Simulation summary

| Formula | Symmetry | System | Functional | Remark | Result | lab value |
|---|---|---|---|---|---|---|
| MgCd3O4 | Pmmm | - | SevenNet-0 (machine-learned potential) | - | K$_{0}$ 139 GPa | - |
| GaIn$_{2}$BiS$_{6}$(010) slab | P2$_{1}$/m, no. 11 | 7.6 Å slab | LDA | - | electron affinity (EA) 4.44 eV | - |
| PtY$_{6}$Te$_{3}$S$_{2}$ | C2/m, no. 12 | Br dopant on a Te site ($\mathrm{Br_{Te}}$) (site 1 of 2), on 1 of 12 sublattice sites | HSE03 | - | density of states within about 0.4 eV of the Fermi energy 0.372 states/eV per atom | - |
| TiSi2-type Al$_{2}$Ru | - | Mo dopant on a Ru site ($\mathrm{Mo_{Ru}}$), on 1 of 8 sublattice sites | r²SCAN | - | length of lattice vector a 4.717 Å; lattice parameter b 8.024 Å; c-axis length 8.846 Å; average distance from the dopant site to its 10 nearest neighbors 2.673 Å; ΔV/V (per-atom volumes) 1.495 % | - |
| Ga$_{3}$Ag$_{5}$Sr$_{2}$ | P$\bar{4}$m2, no. 115 | neutral Ga antisite on the Ag site ($\mathrm{Ga_{Ag}}$) (site 2 of 4), 30-atom supercell | r2SCAN+D4 | - | density of states within about 0.4 eV of the Fermi energy 0.371 states/eV per atom | - |
| ZrHf$_{2}$S$_{4}$Se$_{2}$ | P1, no. 1 | Sb dopant on a Zr site ($\mathrm{Sb_{Zr}}$), on 1 of 4 sublattice sites | rVV10 | - | substitution energy E$_{sub}$ 4.38 eV | - |
| AlGa$_{2}$B$_{2}$P$_{5}$(010) slab | Cm, no. 8 | 3.5 Å slab | HSE06 | - | calculated band-gap energy 2.38 eV | - |
| Al$_{7}$MgBa$_{2}$ | P$\bar{4}$m2, no. 115 | Ag dopant on a Mg site ($\mathrm{Ag_{Mg}}$), on 1 of 4 sublattice sites | PET-OMat-S (machine-learned potential) | - | substitution energy E$_{sub}$ -0.30 eV | - |
| W4Al3InO16 | P-1 | - | GGA-PBEsol | - | formation enthalpy -2.29 eV per atom | - |
| LaOBiS2 | P4/nmm | - | r2SCAN+D3(BJ) | - | length of lattice vector a 4.027 Å; c-axis length 13.97 Å; ρ$_{calc}$ 6.276 g/cm3; average nearest-neighbor distance 2.515 Å; average distance between La and its 4 nearest neighbours 2.370 Å | a = 4.065, c = 13.861 Å (tetragonal layered, CeOBiS2 type, 300 K, synchrotron powder XRD) |
| Cr$_{2}$TiO$_{6}$ | P$\bar{3}$1m, no. 162 | - | GGA-PBEsol | - | volume 9.5 Å³/atom | - |
| AuPSe$_{4}$ | P$\bar{1}$, no. 2 | Bi dopant on a Se site ($\mathrm{Bi_{Se}}$) (site 3 of 4), on 1 of 24 sublattice sites | rVV10 | - | substitution energy E$_{sub}$ 0.47 eV | - |
| VZrHfS$_{6}$ | P312, no. 149 | - | rVV10 | - | density of states within about 0.2 eV of the Fermi energy 0.537 states/eV per atom; electron spin polarization in an energy window around E$_{F}$ 97.00 %; G$_{H}$ 23.85 GPa; VRH-averaged elastic modulus E 59.83 GPa; elastic modulus C$_{11}$ 127.0 GPa; elastic modulus C$_{12}$ 28.03 GPa | - |
| Al$_{8}$Cu$_{2}$Ni$_{2}$PtCo$_{3}$ | I4mm, no. 107 | - | MACE-MPA-0 (machine-learned potential) | - | volume 12.4 Å³/atom | - |
| Mo$_{2}$NbSi$_{6}$ | C222, no. 21 | vanadium dopant on a Mo site, on 1 of 8 sublattice sites | r2SCAN+rVV10+SOC | doubtful: the average over energy may be far from the value at the Fermi level itself, and can even change the other way | density of states within about 0.4 eV of the Fermi energy 0.282 states/eV per atom | - |
| orthorhombic TaLaO$_{4}$ | - | - | vdW-DF-C09 | - | calculated widest gap in the density of states around E$_{F}$ 3.386 eV; calculated energy of the lowest unoccupied state relative to the highest occupied state 3.386 eV | - |
| ZrTi3Se8 | - | sheet | HSE06 | doubtful | calculated widest gap in the density of states around E$_{F}$ 0.398 eV | - |
| L12 Al$_{3}$Ti | Pm$\bar{3}$m, no. 221 | Ru dopant on a Ti site ($\mathrm{Ru_{Ti}}$), 25% Ru doping | HSE06 | - | density of states within about 0.4 eV of the Fermi energy 0.352 states/eV per atom | - |
| LuLiSeS | P1, no. 1 | - | r²SCAN | doubtful | electron effective mass 0.43 m_e | - |
| CaCuPtGe2 | I-4m2 | (100) surface, 6.3 Å film | r²SCAN | doubtful | density of states within about 0.2 eV of the Fermi energy 0.597 states/eV per atom | - |
| GaZnTi | P$\bar{6}$m2, no. 187 | neutral Ga antisite on the Ti site ($\mathrm{Ga_{Ti}}$), 36-atom supercell | HSE06 | - | density of states within about 0.4 eV of the Fermi energy 0.319 states/eV per atom | - |
| GaZn$_{3}$Au$_{4}$Ba$_{2}$ | P$\bar{4}$m2, no. 115 | neutral Zn vacancy defect ($\mathrm{Vac_{Zn}}$) (4-fold site), pure-element reservoirs, 30-atom supercell | PET-OMat-S (machine-learned potential) | - | formation enthalpy 0.43 eV | - |
| Sc2HfZr3Zn6 | I4mm | - | GGA-PBEsol | - | formation enthalpy -0.31 eV per atom | - |
| SrMnPdAs2 | I-4m2 | (100) surface, 6.2 Å film | GGA-PBEsol | - | average nearest-neighbor distance 2.555 Å; slab thickness d between the centres of the outermost atoms 4.774 Å; shortest interatomic distance 2.337 Å | - |
| Ag$_{4}$Cs$_{2}$BrCl$_{5}$ | Amm2, no. 38 | - | SevenNet-l3i5 (machine-learned potential) | - | K$_{0}$ 8 GPa | - |
| RhMgSr$_{2}$O$_{6}$ | R$\bar{3}$, no. 148 | Cl dopant on an O site ($\mathrm{Cl_{O}}$), on 1 of 18 sublattice sites | r²SCAN | not the ground state | density of states within about 0.4 eV of the Fermi energy 0.242 states/eV per atom; electron spin polarization in an energy window around E$_{F}$ -86.41 %; total spin magnetic moment of the cell 8 μB; largest local magnetic moment (spin contribution) 1.249 μB | - |
| Mg$_{2}$Sr$_{2}$SiGe | P4mm, no. 99 | - | HSE06 | - | density of states within about 0.4 eV of the Fermi energy 0.057 states/eV per atom | - |
| AlIn$_{2}$N$_{3}$ | R3, no. 146 | neutral Al vacancy defect ($\mathrm{Vac_{Al}}$) (site 1 of 2), 24-atom supercell | TPSSh | - | total spin magnetic moment of the cell 3 μB; largest local magnetic moment (spin contribution) 0.570 μB | - |
| BaRh2GaAs | I4mm | Hg substituting for Ga, 1 in 5 | PET-MAD-S 1.6 (machine-learned potential) | - | substitution energy E$_{sub}$ 1.30 eV | - |
| hexagonal LiO | P63/mmc | Ag substituting for Li (site 2 of 2), 1 in 16 | r²SCAN | - | length of lattice vector a 3.237 Å; c-axis length 7.611 Å; average distance from the dopant site to its 6 nearest neighbors 2.245 Å; ΔV/V (per-atom volumes) 8.427 % | - |
| SnIn$_{4}$Te$_{5}$(100) slab | I4/mmm, no. 139 | 8.8 Å slab | r2SCAN+SOC | - | calculated band-gap energy 0.00 eV | - |
| HgMg$_{3}$Te$_{4}$ | P$\bar{4}$3m, no. 215 | In dopant on a Hg site ($\mathrm{In_{Hg}}$), on 1 of 4 sublattice sites | r²SCAN | - | substitution energy E$_{sub}$ 0.24 eV | - |